Benchmark for CuC3N2H4Cl3 (P-1)

Volume
- measured: 13.16 Å³/atom (293 K, diffraction)
- calculated, r2SCAN+rVV10: 12.61 Å³/atom